DFT results

## SrCuNiAs2 (space group I-4m2), -1.5% uniaxial strain along [100]
SevenNet-0 (machine-learned potential) results
mean atomic volume: 18.9 Å3/atom

## ordered Ga0.625Al0.375Se (space group #156), biaxially strained by -1% in the (0001) plane
PBEsol+D3(BJ) results
conduction-band effective mass: 0.53 m0

## SiC (carborundum) (space group #160)
GFN1-xTB (tight binding) results
calculated band gap: 2.00 eV
measured: SiC (4H, P63mc): band gap 3.27 eV

## B1 aluminium antimonide
DFT (PBE) results
mean atomic volume: 23.9 Å3/atom
measured: AlSb (F-43m): volume 28.86 Å³/atom (diffraction)

## Li2BiVO6 (space group R3)
PET-MAD-S 1.6+D3(BJ) (machine-learned potential) results
G_Hill: 61.51 GPa
Hill-averaged Young's modulus: 156.6 GPa
single-crystal elastic constant C11: 199.9 GPa
single-crystal elastic constant C12: 62.52 GPa
single-crystal elastic constant C13: 70.70 GPa
single-crystal elastic constant C33: 230.0 GPa

## AuPt3 (space group #221)
DFT-LDA results
mean atomic volume: 15.2 Å3/atom

## Ni3PtFe4 (space group #12)
EAM (force field) results
bulk modulus: 154 GPa

## V3Ni (space group Pm-3n)
DFT (PBE) results
calculated band gap: 0.00 eV
measured: band gap 0 eV (A15, a metal, no gap)

## WMo3Te8 (space group Pmm2), +2% uniaxial strain along [001], other dimensions held
HSE06@PBE results
remark: doubtful: the step to a band edge, which was taken from another method's bands, may not hold here
calculated band gap: 1.10 eV

## SnC (tin monocarbide) (space group #156)
DFT (PBE) results
mean atomic volume: 16.4 Å3/atom

## V3Sb2Se3 (space group #189), uniaxial strain ε = +2.4% along [0001]
DFT (PBEsol) results
calculated band gap: 0.00 eV

## VSeO4 (space group #14), FM state
DFT (PBE) results
net magnetic moment μ: 0.17 μ_B/atom

## AlInO3 (space group #161)
MACE-MPA-0 (machine-learned potential) results
G_Hill: 91.26 GPa
Hill-averaged Young's modulus: 231.6 GPa
single-crystal elastic constant C11: 344.3 GPa
single-crystal elastic constant C12: 148.2 GPa
single-crystal elastic constant C13: 84.71 GPa
single-crystal elastic constant C33: 231.5 GPa

## Na2HCl (space group R-3m), +1% biaxial strain in the (10-10) plane
r²SCAN+D3(BJ) results
calculated minimum direct band gap: 4.598 eV

## ordered Ba0.5Ca0.5TiO3 (space group #99), biaxially strained by -1.5% in the (001) plane
DFT (PBE) results
strain-induced change in total energy: 1.839 meV per atom
average in-plane stress (tensile positive): -1.639 GPa

## ordered InGa0.5Al0.5O3 (space group #187), uniaxial strain ε = -0.8% along [0001]
SCAN results
remark: doubtful
direction-averaged hole mass m_h (harmonic mean): 1.950 m0